First-principles data

Crystal & Space group & Case & Theory & Remark & Result & experimental value \\
\hline
Sn$_2$S$_3$Te & Ima2 & Bi dopant on a Sn site (Bi$_{\mathrm{Sn}}$) (next to 4 S and 2 Te), with 25% bismuth & LDA & - & density of states within about 0.4 eV of the Fermi level 0.291 states/eV per atom & - \\
B2 CoFe & Pm$\bar{3}$m & Cr dopant on a Fe site (Cr$_{\mathrm{Fe}}$), site fraction 1/16 & PBEsol & - & density of states within about 0.4 eV of the Fermi level 0.780 states/eV per atom; spin polarisation near the Fermi level -37.01 %; net spin moment of the cell 70.84 μB; largest spin moment on one atom 2.754 μB & - \\
NaPt$_3$B & P6/mmm & neutral B monovacancy (V$_{\mathrm{B}}$), 30 atoms/cell & r2SCAN+D3(BJ)-ATM & - & density of states within about 0.4 eV of the Fermi level 0.329 states/eV per atom & - \\
Nb$_2$CN & P3m1 & - & r2SCAN+rVV10 & - & density of states within about 0.4 eV of the Fermi level 0.587 states/eV per atom & - \\
SrScIr$_4$ & F$\bar{4}$3m & neutral Sr monovacancy (V$_{\mathrm{Sr}}$), 24 atoms/cell & r2SCAN & - & density of states within about 0.4 eV of the Fermi level 0.677 states/eV per atom & - \\
HfSi5C4Ge2 & Pmm2 & N substituting for C (site 1 of 4), 25% N & LDA & - & density of states within about 0.4 eV of the Fermi level 0.266 states/eV per atom & - \\
bcc Mo & - & - & r2SCAN & - & density of states within about 0.4 eV of the Fermi level 0.576 states/eV per atom; Drude plasma energy (mean over directions) 8.843 eV; resistivity times mean free path, ρλ (mean over directions) 6.116 10⁻¹⁶ Ω m² & plasma energy = 5.78 eV (from infrared Drude fit, optical); Mo (Im-3m): product of resistivity and mean free path = 6.2 10⁻¹⁶ Ω m² (film, 295 K, by Fuchs' model, Fuchs-Sondheimer fit of resistivity against thickness) \\
Au$_5$Sn & R32 & - & PBE+D3(BJ) & doubtful & density of states within about 0.4 eV of the Fermi level 0.248 states/eV per atom & - \\
Zr$_2$CS MAX phase & P6$_3$/mmc & N dopant on a S site (N$_{\mathrm{S}}$), with 25% nitrogen & PBEsol & doubtful: the average over energy may be far from the value at the Fermi level itself, and can even change the other way & density of states within about 0.4 eV of the Fermi level 0.226 states/eV per atom & - \\
C54 TiSi$_2$ & - & - & RPBE & - & density of states within about 0.4 eV of the Fermi level 0.366 states/eV per atom & - \\
Hf$_4$Zr$_3$ScSi$_4$Ge$_4$ & Cm & - & LDA & - & density of states within about 0.4 eV of the Fermi level 0.333 states/eV per atom & - \\
TiSnS$_4$ & Cm & - & r2SCAN+rVV10 & - & density of states within about 0.4 eV of the Fermi level 0.133 states/eV per atom & - \\